Computed values

[r2SCAN+D4] Sb3AsTe2 (P3m1): G = 20 GPa, Young's modulus of elasticity = 50 GPa
[r2SCAN+rVV10] SnIn3Te3I2 (P3m1): G = 11 GPa, Young's modulus of elasticity = 28 GPa
[r2SCAN] AlGaAgKO4 (Pc): G = 36 GPa, Young's modulus of elasticity = 95 GPa
[r2SCAN] Zr4LuLa2S10 (Cmcm): G = 43 GPa, Young's modulus of elasticity = 112 GPa
[r2SCAN] Mn5GeB2 (I4/mcm): G = 111 GPa, Young's modulus of elasticity = 257 GPa
[r2SCAN] GdB3O6 (R3): G = 105 GPa, Young's modulus of elasticity = 265 GPa
[r2SCAN+rVV10] delta-AuSn (P63/mmc): G = 24 GPa, Young's modulus of elasticity = 67 GPa [measured: Young's modulus 87 GPa (nanoindentation)]
[r2SCAN+rVV10] AlNaSe2 (I4/mcm): G = 16 GPa, Young's modulus of elasticity = 41 GPa
[r2SCAN] NiYGe (P63/mmc): G = 42 GPa, Young's modulus of elasticity = 110 GPa
[r2SCAN] Mg16O15 (Pmmm): G = 60 GPa, Young's modulus of elasticity = 143 GPa
[r2SCAN] Zr3CsSe6 (P-31m): G = 13 GPa, Young's modulus of elasticity = 33 GPa
[r2SCAN] TaHfN2 (P63/mmc): G = 149 GPa, Young's modulus of elasticity = 385 GPa
[r2SCAN] ordered Mg0.5Cd0.5HfN2 (P2/c): G = 123 GPa, Young's modulus of elasticity = 305 GPa
[r2SCAN] Pt8PTe7 (P-4m2): G = 13 GPa, Young's modulus of elasticity = 37 GPa
[r2SCAN] Bi2ZnS4 (Fd-3m): G = 25 GPa, Young's modulus of elasticity = 66 GPa
[r2SCAN+rVV10] CdMgSb4SiBr8 (Cm): G = 9 GPa, Young's modulus of elasticity = 22 GPa